Computed values

- Heusler LiAg$_2$In: CHGNet 0.3.0 (machine-learned potential) volume 18.4 Å³/atom; vs experiment: volume = 17.72 Å³/atom (diffraction)
- indium(I) iodide, 2D form: DFT (PBE) hole mass (harmonic mean over directions) 0.279 m_e
- CuSbBr$_4$, 2D form: DFT (PBEsol) ionization energy 4.81 eV
- Ge5SiN8 [R-3m], +3% biaxial strain in the (0001) plane: DFT (PBEsol) lattice constant a 5.937 Å, lattice constant c 13.98 Å, density 5.874 g/cm³, mean distance to the nearest neighbour 1.938 Å, shortest distance from Ge to its first shell of neighbours 1.872 Å, longest distance from Ge to its first shell of neighbours 2.016 Å
- MoReTe$_4$ [No. 187]: DFT (r2SCAN) density of states within about 0.2 eV of the Fermi level 0.316 states/eV per atom, spin polarisation near the Fermi level 78.34 %, largest spin moment on one atom 0.901 μB
- Ga$_5$AlP$_3$As$_3$ [No. 25], [001] axis strained uniaxially by +2%: DFT (PBE) (remark: doubtful) mean electron mass 0.08 m_e
- MgCdTi$_2$O$_6$ [No. 146]: DFT (PBE) lattice constant a 5.211 Å, lattice constant c 14.44 Å, density 4.818 g/cm³, mean distance to the nearest neighbour 1.941 Å, shortest distance from Cd to its first shell of neighbours 2.224 Å, longest distance from Cd to its first shell of neighbours 2.438 Å
- Ta$_2$MoHg [No. 225]: PET-MAD-S 1.6 (machine-learned potential) energy of formation 0.31 eV/atom
- CdSnGa$_4$O$_8$ [No. 216]: MACE-MPA-0 (machine-learned potential) energy of formation -1.71 eV/atom
- 6H-silicon carbide, initialized in the P63mc phase: Tersoff (force field) bulk modulus 241 GPa; vs experiment: bulk modulus = 226 GPa (6H polytype, single crystal, 300 K, single-crystal XRD in diamond anvil cell)
- PbGe$_{15}$ [No. 156]: PET-OMat-S (machine-learned potential) bulk modulus 50 GPa
- In$_8$N$_5$P$_3$ [No. 156], (0001)-plane biaxial strain: +1.5%: DFT (PBE) computed band gap 0.00 eV
- PbGa [No. 166]: DFT (PBE) energy of formation 0.08 eV/atom
- InGaSSe [No. 156], (0001)-plane biaxial strain: -1.5%: DFT-LDA mean electron mass 0.11 m_e
- cadmoselite (cadmium selenide): DFT-LDA computed smallest direct gap 0.462 eV; vs experiment: band gap = 1.74 eV (300 K)
- HZO [No. 4], (100)-plane biaxial strain: -1.6%: DFT (PBE) (remark: doubtful) hole mass (harmonic mean over directions) 2.422 m_e
- Cd$_4$SnSiO$_8$ [No. 10], in the unit cell of Cu$_4$SnSiO$_8$: DFT (PBE) mean distance to the nearest neighbour 1.966 Å
- rock-salt strontium sulfide [No. 225]: DFT-LDA volume 25.7 Å³/atom; vs experiment: volume = 27.14 Å³/atom (diffraction)
- SbFeO$_3$ [No. 99]: DFT (r2SCAN) mean electron mass 1.88 m_e
- CaZrCd$_4$Sb$_4$ [No. 10], (001)-plane biaxial strain: -1.5%: DFT (PBE) density of states within about 0.2 eV of the Fermi level 0.363 states/eV per atom
- NiSnO2Cl2, sheet: rSCAN largest spin moment on one atom 1.606 μB
- iron monoantimonide [No. 63]: rSCAN density of states within about 0.4 eV of the Fermi level 0.717 states/eV per atom, largest spin moment on one atom 2.137 μB
- WVS2Se2 [P-6m2, No. 187], +2% [1-100] uniaxial strain, lateral dimensions fixed: PBE+D3(BJ) mean distance to the nearest neighbour 2.446 Å, shortest distance from S to its first shell of neighbours 2.366 Å, longest distance from S to its first shell of neighbours 2.381 Å
- TiNbGeSi$_3$ [No. 5], [100] axis strained uniaxially by +1%: SevenNet-0 (machine-learned potential) energy relative to the unstrained cell 0.653 meV/atom, uniaxial stress, positive in tension 1.373 GPa